ThFe2 (Fd-3m) / AM05 / calculated band gap: 0.0 eV
MoGa4 (Immm), at 2 GPa / GGA-PBEsol / calculated band gap: 0.0 eV
BiSeCl (Pnma), +2.25% shear strain between [010] and [001] / PBE+D3(BJ) / calculated band gap: 1.6 eV
GaS (R-3m), +2.4% biaxial strain in the (0001) plane / r2SCAN+rVV10 / cell volume per atom: 22 Å^3/atom; vs measured: unstrained GaS (P63/mmc): volume 21.57 Å³/atom (diffraction)
NiAuSn8 (C222), +3% biaxial strain in the (001) plane / GGA-PBE (remark: doubtful) / strain energy E_s: 12.57 meV/atom
Fe2IrAl (P4/mmm), on the lattice of Fe2CoAl / GGA-PBE / DOS within ~0.2 eV of E_F: 0.927 states/eV per atom / ⟨v_F⟩: 2.719 10⁵ m/s
BaTi2SnS6 (P4/mmm), at 1 GPa / GGA-PBEsol (remark: doubtful) / DOS within ~0.2 eV of E_F: 0.260 states/eV per atom
ordered Sn0.25Ge0.125Si0.625 (Cmm2) / HSEsol / calculated minimum direct band gap: 0.655 eV
tetragonal InTe (I4/mcm), -2.25% uniaxial strain along [110], other dimensions held / PET-OMAD-S (machine-learned potential) (remark: without LO-TO splitting) / top zone-centre optical mode: 184 cm^-1
Na2Be2O3 (P21/c) / GGA-PBEsol / lattice parameter a: 4.909 angstrom / b-axis length: 5.219 angstrom / unit cell dimension c: 5.337 angstrom / mass density: 2.962 g/cm^3 / mean distance to the closest neighbouring atom: 1.800 angstrom / lattice angle β of the conventional cell: 113.3 °
Li4VO4F (Cc) / PBE+U / net magnetic moment μ: 0.0 μB/atom
In3AlO6 (R3), -3.6% biaxial strain in the (0001) plane, other dimensions held / GGA-PBEsol / lowest zone-center optical phonon frequency (negative if imaginary): 139.8 cm^-1